With LDA (VWN), we obtain for Al2Cu (P4/mmm) an electronic density of states near the Fermi level (within about 0.2 eV) of 0.316 states/eV per atom. With PBE, we obtain for SnHgSe2 (R-3m, #166) an E_form of -0.25 eV per atom. Calculations on ordered Hf0.75Zr0.25O2 (Amm2, #38) with SCAN (remark: doubtful: it includes the strain energy of another functional's geometry) yield an E_form of -3.86 eV per atom. With PBEsol, we obtain for Cu2NiSn (F-43m) an electronic density of states near the Fermi level (within about 0.2 eV) of 0.393 states/eV per atom and a ⟨vF⟩ of 8.338 10⁵ m/s. With PBE, we obtain for Bi2Co3S2 (C2/m, #12) a magnetic moment of 0.14 μ_B/atom. Calculations on Ta2Co12P7 (P-6) with WC (remark: doubtful: it includes the strain energy of another functional's geometry) yield an E_form of -0.70 eV per atom. With SCAN, we obtain for LaLuO3 (P3m1) (-0.8% biaxial strain in the (0001) plane) an energy relative to the unstrained structure of 1.665 meV/atom and a mean in-plane stress σ∥ (positive = tensile) of -2.290 GPa. With PET-MAD-S 1.6 (machine-learned potential), we obtain for Ta2O5 (Pmm2) (+3% uniaxial strain along [010], other dimensions held) an energy relative to the unstrained structure of 8.854 meV/atom and a uniaxial stress σ (positive in tension) of 6.938 GPa. Calculations on AlTiPr2O6 (R-3, #148) (uniaxially strained by +1% along [0001], zero transverse strain) with PBE yield a magnetic moment of 0.50 μ_B/atom. Calculations on Al3PAs2 (Cmc21) with RPBE (remark: doubtful) yield an average electron effective mass of 0.32 m₀. With PBEsol, we obtain for MoFe2Al (Fm-3m) (remark: not the ground state) an electronic density of states near the Fermi level (within about 0.2 eV) of 0.888 states/eV per atom, a ⟨vF⟩ of 1.871 10⁵ m/s, a spin polarisation of the electronic states near the Fermi level of 81.57 % and a largest atomic spin magnetic moment of 0.441 μB. With r2SCAN, we obtain for Ni4Pt2Fe (R-3m, #166) (under biaxial strain of -2.4% in the (0001) plane) an electronic density of states near the Fermi level (within about 0.2 eV) of 0.980 states/eV per atom, a spin polarisation of the electronic states near the Fermi level of -69.92 % and a largest atomic spin magnetic moment of 3.104 μB. With r2SCAN, we obtain for ordered SrZr0.5Ti0.5O3 (I4/m, #87) an E_form of -3.51 eV per atom. With SevenNet-0 (machine-learned potential), we obtain for Cu5Co3 (P2/m, #10) a G_Hill of 46.40 GPa, a Young's modulus (Voigt–Reuss–Hill average) of 127.2 GPa, a ν (Hill average) of 0.370, a longitudinal sound velocity vl (polycrystalline) of 5.028 km/s, a speed of sound (shear waves, polycrystal) of 2.281 km/s and a Debye temperature from elastic wave velocities of 339.1 K. Calculations on Si8CGe7 (C2, #5) (under biaxial strain of +1.5% in the (001) plane) with GLLB-SC yield an average electron effective mass of 0.29 m₀. Calculations on MoHfB4 (Pmmm, #47) with MACE-MPA-0 (machine-learned potential) yield a wavenumber of the lowest-lying optical phonon at the Brillouin zone centre (negative if imaginary) of 124.5 cm^-1. With MACE-MPA-0+D3(BJ) (machine-learned potential), we obtain for ordered PbHf0.5Ti0.5O3 (P4mm, #99) a V/N of 13.6 Å^3/atom. Calculations on AlBiSc2O6 (R3, #146) with r2SCAN yield a wavenumber of the lowest-lying optical phonon at the Brillouin zone centre (negative if imaginary) of 113.5 cm^-1. With PBEsol+U, we obtain for spinel cobalt rhodite a magnetic moment of 0.00 μ_B/atom. With PBEsol, we obtain for magnesium iron hydride (Fm-3m, #225) (remark: without LO-TO splitting) a highest-frequency Γ mode without LO–TO splitting of 1928 cm^-1. Experiment gives Mg2FeH6 (Fm-3m) a highest zone-centre phonon of 1873 cm⁻¹ (Raman and inelastic neutron scattering). Calculations on vanadium sesquioxide (R-3m, #166) with LDA yield a calculated energy band gap of 0.00 eV. When V2O3 (phase not stated) is measured, the band gap is 0.66 eV (low-temperature insulating phase). Calculations on Sb4O4SeTe (C2/m, #12) with r2SCAN (remark: doubtful: it includes the strain energy of another functional's geometry) yield an E_form of -0.88 eV per atom. With PBE, we obtain for Mo2Ti2CN (I-4m2, #119) (under 6 GPa) an electronic density of states near the Fermi level (within about 0.2 eV) of 0.826 states/eV per atom. With PBEsol, we obtain for ordered Hf0.5Zr0.5W0.5Mo1.5 (R3m, #160) (under biaxial strain of -3% in the (0001) plane) a lattice parameter a of 5.148 Å, a unit cell dimension c of 13.49 Å, a mass per unit volume of 11.92 g/cm³, an average nearest-neighbor distance ⟨dNN⟩ of 2.745 Å, a shortest Hf–neighbor distance in the first coordination shell of 3.026 Å and a largest Hf–ligand distance in the first coordination shell of 3.365 Å.